Computed values

Q: What does LDA give for tetragonal CaYPS [#123] (biaxial ε∥ = -2.4%, (100) plane)?
A: The density of states within about 0.2 eV of the Fermi level is 0.043 states/eV per atom.

Task: estimate the r2SCAN+rVV10 result for orthorhombic As2FeAlO6 [#25].
Answer: computed band gap 0.7 eV

Q: What does GGA-PBEsol give for tetragonal potassium tantalum oxide (K3TaO8) [#121]?
A: The lowest optical phonon at the zone centre (negative if imaginary) is 27.17 cm⁻¹, the mean electronic relative permittivity is 2.745, the long-wavelength refractive index (mean over directions) is 1.657 and the birefringence (extraordinary less ordinary index) is 0.011.

Q: What does HSE give for Pb2FeTaO6 [P4/mmm] (remark: not the ground state)?
A: The largest spin moment on one atom is 4.039 μB.
In the lab, Pb2FeTaO6 (alloy, R3m) shows an ordered moment of 3.08 μB (for Fe, 10 K, neutron powder diffraction).

Task: estimate the GGA-PBE result for tetragonal Co-Pt-Ni compound CoPtNi2 [#99].
Answer: magnetic moment 0.8 μB/atom

Q: What does SevenNet-0 (machine-learned potential) give for GaSc6InN8 [C2/m] (remark: without LO-TO splitting)?
A: The highest zone-center phonon is 587 cm-1.

Task: estimate the GGA-PBE result for Cd4AlVO8 [P2/m].
Answer: hole mass (harmonic mean over directions) 0.716 m_e

Q: What does PET-OMat-S (machine-learned potential) give for monoclinic gallium aluminum selenide (GaAlSe3) [#12]?
A: The volume is 23 Å³/atom.